Calculated properties

(100)-oriented CaYAgS3 surface (space group P21/m, monoclinic), 21.9 Å film by LDA → electron affinity 4.89 eV
Ni3CuAl4 (space group Pmmm, orthorhombic), neutral Ni-on-Cu antisite defect, 32-atom cell by PBEsol → density of states within about 0.4 eV of the Fermi level 0.360 states/eV per atom
(11-20)-oriented YNi2CuGa4 surface (space group R-3m, rhombohedral), 8.1 Å film by HSEsol (remark: doubtful) → density of states within about 0.2 eV of the Fermi level 0.291 states/eV per atom
Mg4RhPd2Ag (space group R-3m, rhombohedral) by r2SCAN → lattice constant a 4.478 Å, lattice constant c 21.95 Å
K2ZrF6 (space group C2/c) by r2SCAN+SOC → volume 14.4 Å³ per atom; vs experiment: volume 14.49 Å³/atom (295 K, diffraction)
Al2In3GaN2As4 (space group Cm) by r2SCAN → volume 20.8 Å³ per atom
(11-20)-oriented YNiCuZn surface (space group R3m, rhombohedral), 8.3 Å film by HSE06 → density of states within about 0.2 eV of the Fermi level 0.427 states/eV per atom
Ti2Ag (space group I4/mmm), Zn substituting for Ti, 1 in 18 by PBEsol → substitution energy 0.09 eV
(001)-oriented CoCu2Al4 surface (space group C2/m, monoclinic), 8.0 Å film by HISS → theoretical band gap 0.00 eV
FeRhNi2 (space group I4/mmm, tetragonal), neutral Ni-on-Fe antisite defect, 36-atom cell by r2SCAN → density of states within about 0.4 eV of the Fermi level 0.658 states/eV per atom, spin polarisation near the Fermi level -48.30 %, net spin moment of the cell 47.79 μB, largest spin moment on one atom 3.250 μB
(111)-oriented Sc2Ir6B surface (space group Fm-3m, cubic), 13.8 Å film by r2SCAN → density of states within about 0.2 eV of the Fermi level 0.659 states/eV per atom
wurtsalt ZnZrN2, Ge substituting for N (6-fold site), 1 in 18 by evGW@r2SCAN → theoretical gap between filled and empty levels 0.770 eV
In2S3 (indium sulphide) (space group Pbam, orthorhombic), sheet, 1 layer by rVV10 → hole mass (harmonic mean over directions) 0.677 m_e
(100)-oriented K2CdSbH surface (space group P21/m, monoclinic), 14.1 Å film by HSE06 → electron affinity 0.94 eV
GaAs (gallium(III) arsenide), Ti substituting for Ga, 1 in 16 by r2SCAN → substitution energy 0.60 eV
(11-20)-oriented GeSi3C surface (space group R-3m, rhombohedral), 3.6 Å film by HISS (remark: doubtful) → density of states within about 0.2 eV of the Fermi level 0.346 states/eV per atom
Ti6Bi2As (space group P31m, trigonal), neutral As-on-Bi antisite defect, 27-atom cell by TPSS → density of states within about 0.4 eV of the Fermi level 0.961 states/eV per atom
La6ZnBi2 (space group P-62m, hexagonal) by HSE06 → density of states within about 0.2 eV of the Fermi level 1.124 states/eV per atom
(110)-oriented Zr3Ti2Ag surface (space group P4/mmm, tetragonal), 8.7 Å film by HSE06 (remark: doubtful: it includes the strain energy of another functional's geometry) → surface energy 1.65 J/m²
BiCoO3 (bismuth cobaltate) (space group Pnma, orthorhombic) by PBEsol → volume 10.8 Å³ per atom
(11-20)-oriented KLiRhF6 surface (space group P312, trigonal), 7.8 Å film by HSE06 → theoretical band gap 0.82 eV
MoInO4 (space group Cmmm, orthorhombic) by PET-OMat-S (machine-learned potential) → shear modulus (Hill average) 76.50 GPa, Young's modulus (Hill average) 200.5 GPa, Poisson's ratio (Hill average) 0.310, longitudinal speed of sound in a polycrystal 6.758 km/s, transverse speed of sound in a polycrystal 3.543 km/s, elastic Debye temperature 508.6 K
Pb2TiNbO6 (space group Fm-3m, cubic), In substituting for Pb, 1 in 8 by SCAN+rVV10 (remark: doubtful: it includes the strain energy of another functional's geometry) → substitution energy -0.33 eV
(11-20)-oriented MgCd2Zn2Se5 surface (space group R3m, rhombohedral), 4.1 Å film by BLYP → electron affinity 3.21 eV
Y2NBi, (100) film, about 11 Å thick (on the ordered crystal's own axes) by PBEsol → lattice constant a 4.508 Å, lattice constant b 8.929 Å, mean distance to the nearest neighbour 2.452 Å, height between the outermost atoms 9.286 Å
Hf2Pd2Cu2InGa (space group P-4m2, tetragonal), neutral Hf vacancy (14-fold site), 32-atom cell by PBEsol → density of states within about 0.4 eV of the Fermi level 0.444 states/eV per atom
CaRhCu4 (space group F-43m, cubic), neutral Ca vacancy, 24-atom cell by PBEsol → density of states within about 0.4 eV of the Fermi level 0.446 states/eV per atom
AgCrP2S6 (silver chromium thiophosphate) (space group P2/c, monoclinic), sheet, 1 layer by r2SCAN+rVV10 (remark: not the ground state) → electron effective mass 1.26 electron masses
AgAlS2 (space group Pna21), (100) surface, 16.4 Å film by optB88-vdW (remark: doubtful: it includes the strain energy of another functional's geometry) → surface energy 0.65 J/m²
GaAl4PAs4 (space group Cm, monoclinic) by r2SCAN → formation energy -0.61 eV per atom
bcc elemental iron by HSE06 → density of states within about 0.4 eV of the Fermi level 0.495 states/eV per atom, spin polarisation near the Fermi level -63.84 %, largest spin moment on one atom 2.776 μB; vs experiment: ordered moment 2.18 μB (for Fe, net of 3d and 4s parts, neutron diffraction)
(100)-oriented Y2Ge3N4O3 surface (space group P-421m, tetragonal), 7.8 Å film by PBEsol → theoretical band gap 0.85 eV